Simulation summary

| formula | symmetry | system | expt. | method | remark | calculated E_gap [eV] |
|---|---|---|---|---|---|---|
| BN | P-6m2 | - | optical gap = 6.04 eV (deep-UV cryogenic micro-photoluminescence of the exciton) | GW (G₀W₀@PBEsol) | - | 6.00 |
| CdZnTe2 | P3m1 | at 6 GPa | - | HSE06@PBE | - | 1.93 |
| Hg4PTe2Br | Pmm2 | - | - | GGA-PBEsol | - | 0.00 |
| RhCoAl2 | P4/mmm | +1.5% strain applied along the [100] axis | - | DFT-LDA | - | 0.00 |
| TiW3N2 | Imm2 | - | - | r2SCAN meta-GGA | - | 0.00 |
| Mo2Se3Te | P3m1 | - | Mo2Se3Te (alloy, P63/mmc): optical gap = 1.42 eV (1 layer, photoluminescence peak) | GW (G₀W₀@LDA) | doubtful | 0.58 |
| In3Al3Sb3PAs2 | Cm | at 1.5 GPa | - | GGA-PBEsol | doubtful: the gap is so narrow that the bands may be crossed or inverted | 0.06 |
| PbCdF4 | P4/mmm | +3% strain applied along the [110] axis | - | GW (G₀W₀@LDA) | - | 5.13 |
| Pb4S3Se | Pmmm | - | - | PBEsol0 | - | 1.48 |
| Sc2In2AlN5 | I4mm | +1.6% strain applied along the [001] axis | - | GGA-PBEsol | doubtful: the gap is so narrow that the bands may be crossed or inverted | 0.12 |
| V2W2Se7Te | P3m1 | at the lattice parameters of Ta2W2Se7Te | - | r²SCAN+rVV10 | - | 0.00 |
| HfZr2O6 | P-3m1 | - | - | HSE06@PBE | - | 5.40 |
| Na2PtH6 | Fm-3m | +3% biaxial strain in the (001) plane | - | HSE06@PBE | - | 4.36 |
| In2Ge2O5 | P-3m1 | - | - | HSE06@PBE | - | 1.10 |
| Cd2ZnS3 | I-4m2 | - | - | PBE0@PBE | - | 2.87 |
| Pt4Ni2Ge2Si | Amm2 | under biaxial strain of -2% in the (001) plane | - | GGA-PBE | - | 0.00 |
| NbWS4 | P-3m1 | - | - | DFT-LDA | - | 0.00 |
| ferroelectric LiNbO3 | R3c | +2.4% (10-10) biaxial strain, out-of-plane dimension fixed | unstrained LiNbO3 (R3c): optical gap = 3.72 eV (single crystal, nominally pure, congruent composition (Li-deficient), optical transmission edge) | HSE06@PBE | - | 5.32 |
| HfTa2Nb2N5 | I4mm | under biaxial strain of -0.8% in the (001) plane | - | revTPSS | - | 0.00 |
| SrInVO4 | I4mm | at 7.5 GPa | - | SCAN | - | 0.00 |
| KNaCr2Se4 | C2/m | in the ferromagnetic phase | - | WC | - | 0.85 |
| Hf3Zr2S10 | P-3m1 | under +3% shear between [1-100] and [11-20] | - | PBE+D3(BJ) | - | 0.66 |
| MoCrC2 | P63/mmc | - | - | WC | - | 0.00 |
| Cs2TaNbO6 | Fm-3m | - | - | SCAN | - | 1.99 |
| In3AlO6 | R3 | -1.6% strain applied along the [0001] axis | - | HSE06@PBE | - | 3.14 |
| skutterudite FeSb3 | - | - | FeSb3 (skutterudite, Im-3): band gap = 0.02 eV (approximate, from transport; annealed multilayer film, electrical transport) | optB86b-vdW | - | 0.00 |
| InBNP | P-6m2 | on the lattice of GaBNP | - | rSCAN | - | 0.00 |
| TiMoTe4 | P-6m2 | +2.4% biaxial strain in the (0001) plane, other dimensions held | - | DFT-LDA | - | 0.00 |
| MgZnO2 | P-4m2 | - | Mg0.5Zn0.5O (alloy): band gap = 4.5 eV (film, metastable solid solution) | TPSS | - | 2.10 |
| Hf3MoN4 | Pmn21 | - | - | LAK | - | 0.00 |
| HgTe | P3221 | - | HgTe (F-43m): band gap = 0.0 eV (300 K) | GGA-PBEsol | - | 0.31 |
| Bi2InGaO6 | P-6m2 | - | - | GGA-PBE | - | 1.37 |